DFT results

Nb2VRh (P4/mmm, No. 123) was studied in HSE06, where its density of states within about 0.2 eV of the Fermi energy equals 0.604 states/eV per atom, its average Fermi velocity equals 3.709 10⁵ m/s, its elastic tensor component C11 equals 284.7 GPa, its elastic tensor component C12 equals 221.5 GPa, its elastic tensor component C13 equals 158.4 GPa and its elastic tensor component C33 equals 342.3 GPa.

chalcopyrite silver gallium selenide (I-42d, No. 122) (uniaxial [110] strain of +2.4%, laterally clamped) was studied in evGW0@r2SCAN, where its calculated bandgap equals 1.3 eV. In the lab, unstrained AgGaSe2 (I-42d) shows a band gap of 1.83 eV.

MgZn3SeSTe2 (Pm, No. 6) was studied in LDA, where its atomic volume equals 25 A^3/atom.

Within PBEsol+DMFT, La2CrMoO8 (C2, No. 5) is found to have a calculated bandgap of 0.9 eV.

Within AM05, Cd2GeO4 (I-42m) is found to have an electron band mass of 0.25 m_0. Experimentally, Cd2GeO4 (amorphous) has an electron mass of 0.33 m_e.

Within PET-MAD-S 1.6 (machine-learned potential), SrAl2C2 (P-3m1, No. 164) is found to have a lowest q = 0 optical phonon frequency ν_opt (minus sign if imaginary) of 156.7 cm⁻¹, a mean κ_lat (T = 300 K) of 19.94 W/m-K, a κL (⊥ c, 300 K) of 23.29 W/m-K, a κL,c(300 K) of 13.23 W/m-K and a directionally averaged lattice thermal conductivity at 300 K without isotope scattering of 20.11 W/m-K.

Within MACE-MPA-0 (machine-learned potential), BiSeO (I4/mmm, No. 139) is found to have an elastic tensor component C11 of 118.2 GPa, an elastic tensor component C12 of 76.70 GPa, an elastic tensor component C13 of 48.30 GPa, an elastic tensor component C33 of 127.0 GPa and an elastic tensor component C44 of -1.78 GPa.

Within GGA-PBEsol, W (tungsten) (P6/mmm, No. 191) (remark: without LO-TO splitting) is found to have a highest Γ-point phonon frequency of 175 cm⁻¹.